DFT results

When the (112̄0) trigonal SrMnTeO₆ surface (space group P312, #149) (t_film = 10.2 Å) is calculated with HSE06, the largest local magnetic moment (spin contribution) is 2.729 μ_B.
When the (010) monoclinic barium copper chromium telluride BaCuCrTe₃ surface (space group P2₁/m, #11) (t_film = 4.2 Å) is calculated with HSE06, the largest local magnetic moment (spin contribution) is 3.595 μ_B.
We ran BEEF-vdW on tetragonal iron aluminum oxide FeAlO₄ (space group I4₁md, #109) (remark: not the ground state) and found that its largest local magnetic moment (spin contribution) is 2.059 μ_B.
We ran DD-RSH-CAM on a Nb-on-Ti substitution in monoclinic magnesium titanium tantalum oxide MgTiTa₂O₈ (space group C2, #5) (1 out of 4) (remark: doubtful: differences from other cells or methods may come from unequal k-meshes, smearings or other settings) and found that its largest local magnetic moment (spin contribution) is 0.532 μ_B.
When hexagonal nickel molybdenum oxide Ni₂Mo₃O₈ (space group P6₃mc, #186) is calculated with TM, the largest local magnetic moment (spin contribution) is 1.618 μ_B. Experiment gives it an ordered moment of 1.47 μB (hexagonal, polar honeycomb M2Mo3O8 type, single crystal, for Ni, 2 K, single-crystal neutron diffraction).
When the (001) trirutile-type NiTa₂O₆ surface (t_film = 18.0 Å) is calculated with PBEsol, the largest local magnetic moment (spin contribution) is 1.554 μ_B.
We ran HSE06 on rhombohedral nickel gallium tin oxide NiGaSn₂O₆ (space group R3, #146) and found that its largest local magnetic moment (spin contribution) is 1.661 μ_B.
We ran r2SCAN on a neutral Cr vacancy in CrFeCo2 (space group P4/mmm) (32-atom cell) (remark: doubtful) and found that its largest local magnetic moment (spin contribution) is 3.100 μ_B.
We ran mBEEF on Mo3VSe4Te4 (space group P3m1) and found that its largest local magnetic moment (spin contribution) is 1.282 μ_B.
When a nanosheet of CuB₂C₈N₈ is calculated with r2SCAN, the largest local magnetic moment (spin contribution) is 0.755 μ_B.
We ran mBEEF on monoclinic RbCaVI₄Cl₂ (space group C2, #5) and found that its largest local magnetic moment (spin contribution) is 2.035 μ_B.
We ran HSE06 on orthorhombic copper cobalt gallium oxide CuCoGaO₄ (space group Imma, #74) (remark: not the ground state; doubtful) and found that its largest local magnetic moment (spin contribution) is 2.585 μ_B.
We ran LDA on the neutral Al vacancy (site 2 of 2) in triclinic LiHAlPO₅ (space group P1̄, #2) (36-site supercell) (remark: doubtful: differences from other cells or methods may come from unequal k-meshes, smearings or other settings) and found that its largest local magnetic moment (spin contribution) is 0.375 μ_B.
We ran mBEEF on NaPrO2 (space group I41/amd) and found that its largest local magnetic moment (spin contribution) is 1.905 μ_B.
When monoclinic calcium cobalt oxide Ca₅CoO₆ (space group C2/m, #12) is calculated with PBEsol, the largest local magnetic moment (spin contribution) is 2.545 μ_B.
When tetragonal CuC₄N₆ (space group P4₂/mnm, #136) is calculated with rev-vdW-DF2, the largest local magnetic moment (spin contribution) is 0.637 μ_B and the median energy of optical excitations is 5.688 eV. Experimentally, CuC4N6 (Pnnm) has an ordered moment of 1.05 μB (powder, for Cu).